Simulation summary

orthorhombic LaScO3 (Pnma), -1% biaxial strain in the (001) plane; PBEsol; volume: 13 Å³/atom; vs lab value: unstrained LaScO3 (Pnma): volume 13.31 Å³/atom (diffraction)